DFT results

Task: estimate the hybrid DFT (HSE06) result for CoAl2O4 (Fd-3m) (+1.2% biaxial strain in the (001) plane).
Answer: computed VBM–CBM gap 5.05 eV
Experiment gives CoAl2O4 (Fd-3m) a band gap of 3.9 eV (powder, nanostructure, diffuse reflectance).

Task: estimate the r2SCAN+D3(BJ) result for LiCuCl2 (R-3m) (at 6 GPa).
Answer: computed VBM–CBM gap 3.10 eV

Task: estimate the HSE06@PBE result for Cd8S5Se3 (Pm) (-0.5% uniaxial strain along [001]).
Answer: computed VBM–CBM gap 1.79 eV

Task: estimate the GLLB-SC result for CuP2SbSe6 (P-31c) (+1.6% biaxial strain in the (11-20) plane, other dimensions held).
Answer: computed VBM–CBM gap 1.73 eV

Q: What does DFT (PBEsol) give for ordered Ta1.5Nb0.5C (No. 8)?
A: The computed VBM–CBM gap is 0.00 eV.

Q: What does DFT (PBE) give for Pb2ZrSnO6 (lead zirconium tin oxide) (No. 123)?
A: The computed VBM–CBM gap is 2.23 eV.

Q: What does DFT (r2SCAN) give for NbPO5 (Cc) (on the lattice of NbSbO5)?
A: The computed VBM–CBM gap is 3.04 eV.

Task: estimate the HSE06@PBE result for ordered Cs0.25Rb0.75I0.5Br0.5 (No. 139).
Answer: computed VBM–CBM gap 4.75 eV